How well do first-principles methods describe YTiGe (I4/mmm)?

Lattice constant c: calculated: r2SCAN 15.44 Å | measured: 15.258 Å (diffraction)
Volume: calculated: PBEsol 20.34 Å³/atom; PBE 21.2 Å³/atom; LDA 19.64 Å³/atom; BEEF-vdW 21.21 Å³/atom; SevenNet-0 (machine-learned potential) 21.26 Å³/atom; r2SCAN 21.17 Å³/atom; PET-OMat-S (machine-learned potential) 21.1 Å³/atom; r2SCAN+rVV10 20.97 Å³/atom; vdW-DF-cx 20.41 Å³/atom | measured: 20.85 Å³/atom (diffraction)
Lattice constant a: calculated: r2SCAN 4.057 Å | measured: 4.049 Å (diffraction)